DFT results

When unstrained Ag2GeS3 (Cmc21) is measured, the band gap is 1.98 eV (optical absorption edge).
Q: What does HSE03 give for Ag2GeS3 (Cc, #9) (+0.5% equibiaxial strain in (010))?
A: The calculated band gap is 1.38 eV.

Q: What does HSE give for SnCo2Zr (I4/mmm, #139)?
A: The calculated band gap is 0.00 eV.

Task: estimate the HSE06+D3(BJ) result for Pt3TeSSe4 (P3m1) (+2% biaxial strain in the (0001) plane, other dimensions held) (remark: doubtful: it relaxed to a cell whose proportions differ from the given one's by over 8%).
Answer: calculated band gap 0.00 eV

Task: estimate the PBEsol+DMFT result for Ru2TiY (P4/mmm, #123).
Answer: calculated band gap 0.00 eV